Formula & Space group & System & Functional & Remark & Result & measured \\
\hline
α-MoSi$_{2}$ & #139 & - & DFT-LDA & - & V/N 13 Å³ per atom & volume 13.42 Å³/atom (diffraction) \\
4H-SnS2 & P63mc & sheet, 1 layer & TPSS & - & ionisation energy 6.8 eV & SnS2 (P-3m1): ionisation energy 6.54 eV \\
potassium gold fluoride KAuF$_{4}$ & #140 & neutral fluorine vacancy (V$_{F}$), pure-element reservoirs, 24-atom supercell & DFT (PBE) & doubtful & defect formation energy 3.0 eV & - \\
zeta-Nb$_{4}$C$_{3}$ & - & - & DFT (PBEsol) & - & V/N 12 Å³ per atom & - \\
Ru5Ir & R32 & - & DFT (PBEsol) & - & DOS near E$_{F}$ (about ±0.4 eV) 0.812 states/eV per atom & - \\
copper zinc sulfide CuZnS$_{2}$ & #156 & (11$\bar{2}$0) surface plane, 7.5 Å thick film & DFT (PBE) & - & mean nearest-neighbor separation 2.236 Å; slab thickness between the outermost nuclei 6.149 Å; shortest interatomic distance 2.156 Å & - \\
titanium silicide TiSi & #225 & (110) surface plane, 3.6 Å thick film & DFT (PBEsol) & doubtful: it includes the strain energy of another functional's geometry & specific surface energy 2.1 J m⁻² & - \\
proustite Ag$_{3}$AsS$_{3}$ & - & neutral silver vacancy (V$_{Ag}$), calculated in a cell of 28 atoms & DFT (PBEsol) & - & average outward relaxation of the first-neighbor shell around the defect -0.117 Å; maximum atomic displacement in the host lattice 1.385 Å & - \\
Cs2PtCl3F3 & Fmm2 & neutral Cl vacancy (site 2 of 2), 36-atom cell, from the pure elements & r²SCAN+rVV10 & doubtful: it includes the strain energy of another functional's geometry & defect formation energy 2.3 eV & - \\
GaAlP2 & R3m & (11-20) surface, 3.9 Å film & RPBE & - & E$_{vac}$ − E$_{CBM}$ 3.5 eV & - \\
Li-Mg compound Li$_{2}$Mg & #63 & - & DFT (PBEsol) & doubtful: it includes the strain energy of another functional's geometry & heat of formation 0.0 eV atom⁻¹ & - \\
scandium aluminum oxide ScAlO$_{3}$ & #148 & - & SevenNet-l3i5 (machine-learned potential) & - & elastic stiffness c44 94.70 GPa; Poisson's ratio ν$_{H}$ in the Hill approximation 0.297; polycrystalline longitudinal sound velocity 8.988 km/s; shear sound speed (polycrystalline) 4.833 km/s; Θ$_{D}$ (elastic) 738.5 K & ScAlO3 (perovskite, Pnma): longitudinal speed of sound 10.08 km/s (isotropic aggregate), transverse speed of sound 5.72 km/s (isotropic aggregate) \\